- Lu2GaAlO6 (space group R3): r2SCAN meta-GGA mean electron effective mass 0.39 m_e
- wurtzite GeSi: PET-OMAD-S (machine-learned potential) (remark: without LO-TO splitting) highest zone-center phonon frequency 400 cm-1; vs observed: Si0.5Ge0.5 (diamond-type random alloy, Fd-3m): highest zone-centre phonon 490 cm⁻¹ (film, 300 K, Raman scattering)
- InGaSe2, sheet, +2% uniaxial strain along a shortest lattice vector: GGA-PBEsol energy relative to the unstrained cell 2.066 meV/atom, uniaxial stress, positive in tension 1.081 N/m
- Ba2O6TiZr (space group P4/mmm): GGA-PBE (remark: doubtful) mean electron effective mass 0.67 m_e
- B2 ScRu (space group Pm-3m), +3% biaxial strain in the (111) plane: PET-OMAD-S (machine-learned potential) lowest optical phonon at the zone centre (negative if imaginary) 196.5 cm⁻¹
- NbReS4 (space group R3m), at p = 1.5 GPa: PBE+D3(BJ) density of states within about 0.2 eV of the Fermi level 0.593 states/eV per atom, spin polarisation near the Fermi level 14.68 %, largest spin moment on one atom 0.253 μB
- Hg2SeTe2Zn (space group Imm2): GGA-PBE volume 32.2 Å³/atom
- Al6InN8Sc (space group R-3m), +2% (0001) biaxial strain: GGA-PBE lattice constant a 3.038 Å, lattice constant c 58.38 Å, density 4.631 g/cm³, mean distance to the nearest neighbour 2.111 Å, shortest distance from Al to its first shell of neighbours 2.074 Å, longest distance from Al to its first shell of neighbours 2.109 Å